formula  symmetry  system  theory  remark  calculated electronic band gap [eV]  observed
NiV₂O₆ (nickel metavanadate)  Amm2  -  r²SCAN+rVV10  -  1.25  -
BiInSe₃  Pnma  -  HSE03+SOC  -  1.33  BiInSe3 (alloy, R-3m): band gap = 0.85 eV (film, optical)
O₄VW(010) slab  Pmn2₁  9.4 Å film  PBEsol+DMFT  -  0.00  -
EuIrSn2  Cmcm  (001) surface, 3.7 Å film  HISS  -  0.00  -
MoV  -  film with its surfaces parallel to the (001) planes, about 12 Å thick ({100} on the underlying cubic axes), with Cr for the outermost Mo  DFT-PBEsol  doubtful  0.00  -
Bi₂KO₄Rb(100) slab  C2  6.5 Å film  DFT-r2SCAN  -  2.79  -
Co₃Cu₂Ni  P-6m2  -  DFT-PBEsol  -  0.00  -
Mo₂Pt₂Ta₃Ti  I4mm  -  DFT-HSE06  -  0.00  -
Ta₈Ti(100) slab  I4/mmm  19.6 Å film  HSEsol  -  0.00  -
InS₆Sb₃  Cmc2₁  nanosheet, 1 layer  sX-LDA  -  1.82  -
SSb₂W(010) slab  C2/m  7.9 Å film  DFT-HSE06  -  0.00  -
NbTaW₂(110) slab  P4/mmm  4.5 Å film  HSEsol+SOC  -  0.00  -
Cl₄CsH₂Rb(100) slab  I422  10.7 Å film  DFT-HSE06  -  6.37  -
Mg₅SSe₄(010) slab  Immm  8.1 Å film  sX-LDA  -  2.14  -
FePt₄Zn(101) slab  P4/mmm  10.6 Å film  DFT-HSE06  -  0.00  -
NSc₂Y(11-20) slab  R-3m  6.5 Å film  r²SCAN+D3(BJ)+SOC  -  0.00  -